Task: estimate the DFT-r2SCAN result for Mo2F [P-3m1].
Answer: mean atomic volume 13.2 Å³ per atom

Q: What does r2SCAN+rVV10 give for NbNaS2 [P63/mmc]?
A: The mean atomic volume is 17.6 Å³ per atom.
Experiment gives NbNaS2 (P63/mmc) a volume of 17.81 Å³/atom (diffraction).

Task: estimate the DFT-r2SCAN result for Al4Rh2SrSi2 [P4/mmm].
Answer: mean atomic volume 16.8 Å³ per atom

Q: What does DFT-r2SCAN give for ScAlTeO6 [P-31c]?
A: The mean atomic volume is 10.8 Å³ per atom.

Task: estimate the DFT-r2SCAN result for Zn2NiSm [Cmcm].
Answer: mean atomic volume 17.2 Å³ per atom

Q: What does DFT-r2SCAN give for MgTiON [P4/mmm]?
A: The mean atomic volume is 9.6 Å³ per atom.

Q: What does DFT-r2SCAN give for NaBaMgGaSe4 [I-4]?
A: The mean atomic volume is 27.5 Å³ per atom.

Task: estimate the DFT-HSE06 result for ZnNaAs [P4/nmm].
Answer: mean atomic volume 20.5 Å³ per atom

Task: estimate the r2SCAN+rVV10 result for Al4InN5 [P21].
Answer: mean atomic volume 11.2 Å³ per atom

Task: estimate the vdW-DF3-opt2 result for Li6GeSbSeS [I4mm].
Answer: mean atomic volume 17.6 Å³ per atom

Q: What does HSEsol give for Ti2Cr2O7 [P-1]?
A: The mean atomic volume is 9.9 Å³ per atom.

Task: estimate the DFT-r2SCAN result for Pd6MgBa2 [Fm-3m].
Answer: mean atomic volume 21.1 Å³ per atom

Q: What does DFT-r2SCAN give for TaBe3BO7 [R3m]?
A: The mean atomic volume is 9.1 Å³ per atom.

Task: estimate the r2SCAN+rVV10 result for BiLa2 [I4/mmm].
Answer: mean atomic volume 34.0 Å³ per atom

Task: estimate the DFT-r2SCAN result for Zr4LiC4O [I4/mmm].
Answer: mean atomic volume 12.5 Å³ per atom

Task: estimate the r2SCANh result for CdGe4Te4Se [P3m1].
Answer: mean atomic volume 28.2 Å³ per atom

Task: estimate the r2SCAN+U result for Mo2V2O11 [C2].
Answer: mean atomic volume 14.5 Å³ per atom

Task: estimate the DFT-r2SCAN result for HfPr2As2F4 [P-3m1].
Answer: mean atomic volume 17.3 Å³ per atom

Q: What does r2SCAN+rVV10 give for NaSrP [P-62m]?
A: The mean atomic volume is 25.1 Å³ per atom.

Task: estimate the DFT-r2SCAN result for Mn6HoGe6 [P6/mmm].
Answer: mean atomic volume 14.5 Å³ per atom

Q: What does DFT-r2SCAN give for ZnGeO3 [Pca21]?
A: The mean atomic volume is 9.4 Å³ per atom.

Q: What does r2SCAN+U give for CuBe2CoO4 [R3m]?
A: The mean atomic volume is 8.3 Å³ per atom.

Q: What does DFT-r2SCAN give for ZnRu4Si3 [Im-3m]?
A: The mean atomic volume is 12.5 Å³ per atom.

Task: estimate the DFT-r2SCAN result for LiNb13O33 [C2/m].
Answer: mean atomic volume 14.1 Å³ per atom

Q: What does DFT-r2SCAN give for TaTlO3 [P41212]?
A: The mean atomic volume is 15.1 Å³ per atom.

Q: What does r2SCAN+rVV10 give for Bi2NbRb7Sb2 [Pmn21]?
A: The mean atomic volume is 42.5 Å³ per atom.

Task: estimate the DFT-PBEsol result for TiHf3N4 [Pm-3m].
Answer: mean atomic volume 11.0 Å³ per atom

Task: estimate the DFT-r2SCAN result for IrZr [Cmcm].
Answer: mean atomic volume 18.3 Å³ per atom
Experiment gives IrZr (Pm-3m) a volume of 18.26 Å³/atom (diffraction).

Q: What does DFT-r2SCAN give for Pb6Tl6CdK6 [R-3]?
A: The mean atomic volume is 36.3 Å³ per atom.

Q: What does DFT-r2SCAN give for Mg3Ag6Ge4O12 [C2/m]?
A: The mean atomic volume is 12.0 Å³ per atom.

Task: estimate the r2SCAN+U result for KNiO2 [P-1].
Answer: mean atomic volume 14.8 Å³ per atom

Task: estimate the DFT-r2SCAN result for ScY7O12 [C2/c].
Answer: mean atomic volume 14.5 Å³ per atom